{"formula": "W₂Be₃Gd₂O₁₂", "sg": "I4₁/acd", "xc": "r²SCAN", "remark": "the magnetic order is undecided", "largest atomic moment [μB]": 6.85, "magnetisation [T]": 0.00, "lead of parallel spins over the best other order [meV per magnetic atom]": 0.0}
{"formula": "Mg7Co4CuH24", "sg": "R3m", "xc": "r²SCAN", "largest atomic moment [μB]": 0.85, "magnetisation [T]": 0.00, "size of the spin polarisation at Fermi level [%]": 0.00}
{"formula": "CuO", "sg": "P6₂22", "xc": "r²SCAN+U", "largest atomic moment [μB]": 0.61, "magnetisation [T]": 0.00, "lead of parallel spins over the best other order [meV per magnetic atom]": -68, "measured": "CuO (phase not stated): ordered moment 0.68 μB (for Cu, very low temperature)"}
{"formula": "Hg₂Pd₅Ti", "sg": "Immm", "xc": "r²SCAN", "remark": "the magnetic order is undecided", "largest atomic moment [μB]": 0.41, "magnetisation [T]": 0.03, "size of the spin polarisation at Fermi level [%]": 51, "lead of parallel spins over the best other order [meV per magnetic atom]": 3}
{"formula": "V₂TlO₅", "sg": "P2₁/c", "xc": "r²SCAN+U", "remark": "the magnetic order is undecided", "largest atomic moment [μB]": 0.67, "magnetisation [T]": 0.09, "lead of parallel spins over the best other order [meV per magnetic atom]": 0.0}
{"formula": "CuSr₂O₃", "sg": "Immm", "xc": "r²SCAN+U", "largest atomic moment [μB]": 0.53, "magnetisation [T]": 0.00, "lead of parallel spins over the best other order [meV per magnetic atom]": -172, "measured": "ordered moment 0.06 μB (orthorhombic chain cuprate, single crystal, for Cu, muon spin rotation and neutron diffraction)"}
{"formula": "Be₃NiCo₄GeSi", "sg": "R3m", "xc": "r²SCAN", "largest atomic moment [μB]": 0.86, "magnetisation [T]": 0.00, "size of the spin polarisation at Fermi level [%]": 0.00, "lead of parallel spins over the best other order [meV per magnetic atom]": -36}
{"formula": "AlFe₅B₂", "sg": "I4/mcm", "xc": "r²SCAN", "largest atomic moment [μB]": 2.56, "magnetisation [T]": 1.63, "size of the spin polarisation at Fermi level [%]": 18, "lead of parallel spins over the best other order [meV per magnetic atom]": 65}